Calculated properties

formula; space group; system; method; remark; result; experimental value
Na1 Pb2 Rb1 Sb2; P3m1, No. 156; -; DFT (PBEsol); -; "stiffness matrix element C44 12.39 GPa; Poisson's ratio (Voigt–Reuss–Hill average) 0.281; longitudinal sound velocity vl (polycrystalline) 2.430 km/s; speed of sound (shear waves, polycrystal) 1.340 km/s; Debye temperature from elastic constants 135.1 K"; -
HfSnS3Se; Cm; -; rev-vdW-DF2; -; atomic volume 23.7 Å3/atom; -
Au1 Cs3 Ge4; Pmmn, No. 59; (001) in-plane biaxial strain of +2.4%; MACE-MPA-0+D3(BJ) (machine-learned potential); -; atomic volume 37.3 Å3/atom; unstrained Au1 Cs3 Ge4 (Pmmn): volume 35.69 Å³/atom (diffraction)
Cd6 S1 Se1 Te8 Zn4; P1, No. 1; (001) in-plane biaxial strain of -0.5%; MACE-MPA-0 (machine-learned potential); -; atomic volume 31.8 Å3/atom; -
Mg6 O8 Sn1; Fm-3m, No. 225; -; MACE-MPA-0 (machine-learned potential); -; "longitudinal sound velocity vl (polycrystalline) 7.686 km/s; speed of sound (shear waves, polycrystal) 4.515 km/s; Debye temperature from elastic constants 672.8 K"; -
Mg1 O4 V2; Cmcm, No. 63; collinear AFM, moments changing sign from one (010) plane to the next; hybrid DFT (HSE06); -; net magnetization 0.00 Bohr magnetons per atom; -
Mg1 O5 V2; Cmcm, No. 63; -; hybrid DFT (HSE06); -; theoretical bandgap energy 3.49 eV; -
V5 W3; P4/mmm, No. 123; -; OFR2; -; atomic volume 14.0 Å3/atom; -
Al1 Cd1 Co1 Rh1; F-43m, No. 216; -; MACE-MPA-0 (machine-learned potential); -; "longitudinal sound velocity vl (polycrystalline) 5.193 km/s; speed of sound (shear waves, polycrystal) 2.610 km/s; Debye temperature from elastic constants 356.9 K"; -
Br1 C1 N1; P4/nmm, No. 129; at a pressure of 0.5 GPa; rVV10; without LO-TO splitting; maximum zone-center phonon frequency (no LO-TO splitting) 2190 cm⁻¹; Br1 C1 N1 (Pmmn) at ambient pressure: highest zone-centre phonon 2190 cm⁻¹ (polycrystal, 78 K, Raman)
C5H5N3O; P-1, No. 2; at a pressure of 4 GPa; HSE06+D3(BJ); -; theoretical lowest direct band-gap energy E_dir 3.587 eV; -
Li4TiV3O8; P-1; -; DFT (r2SCAN); -; theoretical E_CBM − E_VBM over the mesh k-points only (may exceed the true Eg, taken as 0 if below 0.1 eV) 0.00 eV; -
Al3 As5 Ga4 N2; Imm2, No. 44; -; PET-OMAD-S (machine-learned potential); -; Debye temperature from elastic constants 380.7 K; -
Mg1 N2 Si1; Cm, No. 8; -; SevenNet-l3i5+D3(BJ) (machine-learned potential); -; atomic volume 10.6 Å3/atom; -
YPt2Ni; P4/mmm; -; BEEF-vdW; -; formation enthalpy -0.80 eV atom⁻¹; -
Ag1 Lu2 O6 Sc1; P-1, No. 2; -; hybrid DFT (HSE06); -; "lowest photon energy hν with α ≥ 10 μm⁻¹ 2.908 eV; spectral reflectance at 589 nm 18.21 %; real refractive index (589 nm) 2.489; imaginary refractive index (589 nm) 0.000; real refractive index (193 nm) 2.093; imaginary refractive index (193 nm) 0.487"; -
Ag3 Cu1 Mo2 Te8; F222, No. 22; biaxially strained by +2% in the (010) plane, cell otherwise fixed; hybrid DFT (HSE06); -; theoretical bandgap energy 0.59 eV; -
As2 La4 P1 Sb1; Cmmm, No. 65; (001) in-plane biaxial strain of -0.75%; DFT (PBEsol); -; atomic volume 28.9 Å3/atom; -
O5 V1 W1; C2/c, No. 15; -; DFT (r2SCAN); -; average DOS within approximately ±0.4 eV of the Fermi level 0.389 states/eV per atom; -
As2 S7; P-1, No. 2; with the lattice vectors of P2S7; PBE0; -; theoretical bandgap energy 2.73 eV; -
Cu7 Ni3; Cm, No. 8; -; hybrid DFT (HSE06); -; average DOS within approximately ±0.2 eV of the Fermi level 0.350 states/eV per atom; -
Si1 Te2; I4/mcm, No. 140; -; r2SCAN-L; -; formation enthalpy 0.41 eV atom⁻¹; -
Nb2Pt3; I4/mmm; -; BEEF-vdW; -; average DOS within approximately ±0.2 eV of the Fermi level 0.630 states/eV per atom; -
Co2 Ge1 Si1 Sr1; I4mm, No. 107; -; DFT (r2SCAN); -; formation enthalpy -0.41 eV atom⁻¹; -
In2 O3; C2/m, No. 12; -; DFT (PBEsol); -; hole effective mass mh* harmonically averaged over directions 1.178 m₀; -
MgPb2ZnTe4; P3m1; -; DFT (r2SCAN); -; hole effective mass mh* harmonically averaged over directions 0.476 m₀; -
Cu3 Se2; R32, No. 155; biaxially strained by +3.6% in the (0001) plane, cell otherwise fixed; hybrid DFT (HSE06); -; average DOS within approximately ±0.2 eV of the Fermi level 0.618 states/eV per atom; -
Co2 Fe4 Mn1 Pd1; P4/mmm, No. 123; -; MACE-MPA-0 (machine-learned potential); -; atomic volume 12.3 Å3/atom; -
As2 Fe3 O8; P-1, No. 2; -; DFT (PBEsol); -; lowest zone-centre optic mode frequency (negative when imaginary) -29.35 cm⁻¹; -
ordered PdGe0.5Si0.5; Pmc2_1, No. 26; -; WC; -; atomic volume 15.4 Å3/atom; -
Ni2PdAl; P4/mmm; -; EAM (force field); -; "stiffness matrix element C44 57.72 GPa; Poisson's ratio (Voigt–Reuss–Hill average) 0.341; longitudinal sound velocity vl (polycrystalline) 4.386 km/s; speed of sound (shear waves, polycrystal) 2.156 km/s; Debye temperature from elastic constants 302.4 K"; -
Bi1 Co2 Mg1 O6; R3, No. 146; -; DFT (PBEsol); -; atomic volume 10.0 Å3/atom; -